DFT results

1. AsNiP2Si2 (space group Imm2): PBEsol mean atomic volume 17.8 Å³ per atom
2. AsBO4 (space group P-43n): r2SCAN mean atomic volume 14.2 Å³ per atom [lab value: AsBO4 (P3121): volume = 10.25 Å³/atom (diffraction)]
3. BaLaNb2O6 (space group Fm-3m): r2SCAN mean atomic volume 13.6 Å³ per atom
4. Ge2KRh2 (space group I4/mmm): PBEsol mean atomic volume 19.3 Å³ per atom
5. MoSeTe (space group Pnma): r2SCAN mean atomic volume 24.8 Å³ per atom
6. Na2PbHgTe4 (space group I-42m): r2SCAN mean atomic volume 31.8 Å³ per atom
7. MgPd2Si (space group Fm-3m): r2SCAN mean atomic volume 14.3 Å³ per atom
8. Nb2O6Sr (space group R3): r2SCAN mean atomic volume 13.8 Å³ per atom [lab value: Nb2O6Sr (P21/c): volume = 13.18 Å³/atom (diffraction)]
9. Na5Bi2H (space group C2/m): r2SCAN mean atomic volume 26.5 Å³ per atom
10. AlO2Pd (space group P63/mmc): r2SCAN mean atomic volume 10.4 Å³ per atom
11. LiN3Th2 (space group P-3m1): r2SCAN mean atomic volume 16.0 Å³ per atom
12. B3Pr4Pt16 (space group Pmm2): r²SCAN+rVV10 mean atomic volume 16.9 Å³ per atom
13. Na3S3SbSe (space group R3m): r2SCAN mean atomic volume 24.0 Å³ per atom
14. Ga2P2Sr (space group R-3m): PBE mean atomic volume 22.9 Å³ per atom
15. ClF4H4K (space group I41/a): r²SCAN+rVV10 mean atomic volume 14.9 Å³ per atom
16. Ge4PtS4 (space group I-4): r2SCAN mean atomic volume 23.8 Å³ per atom
17. BaBr3Na (space group Pnma): r2SCAN mean atomic volume 32.4 Å³ per atom
18. AlC2LiN4 (space group I-42d): r²SCAN+D4 mean atomic volume 12.4 Å³ per atom
19. RbAu3Se2 (space group P-3m1): r2SCAN mean atomic volume 29.7 Å³ per atom [lab value: volume = 28.17 Å³/atom (diffraction)]
20. half-Heusler RuTeZr: r²SCAN+rVV10 mean atomic volume 20.6 Å³ per atom
21. TlIn2Bi2 (space group P-3m1): r²SCAN+rVV10 mean atomic volume 33.2 Å³ per atom
22. Br3NaNb2O4 (space group Cmm2): r²SCAN+rVV10 mean atomic volume 21.2 Å³ per atom
23. Al2InP3 (space group Imm2): r²SCAN+rVV10 mean atomic volume 21.9 Å³ per atom
24. CuMg (space group Pm-3m), treated as non-magnetic: r2SCAN mean atomic volume 15.2 Å³ per atom
25. BaBr5ClSr2 (space group Pm): r2SCAN mean atomic volume 30.6 Å³ per atom
26. Na2O4W (space group C2/c): PBE0 mean atomic volume 12.8 Å³ per atom [lab value: Na2O4W (Fd-3m): volume = 13.59 Å³/atom (298 K, diffraction)]
27. BHRuSr (space group P4/nmm): r2SCAN mean atomic volume 16.5 Å³ per atom
28. BiKNa2 (space group Fm-3m): r²SCAN+rVV10 mean atomic volume 29.8 Å³ per atom
29. NiGaSi (space group F-43m): PBE mean atomic volume 14.3 Å³ per atom
30. BF5Li2 (space group I41/amd): r2SCAN mean atomic volume 9.9 Å³ per atom
31. LiMo3Se3 (space group P63/m): r²SCAN+rVV10 mean atomic volume 21.6 Å³ per atom
32. Ba4Mo5O15 (space group P4/m): PBEsol mean atomic volume 13.0 Å³ per atom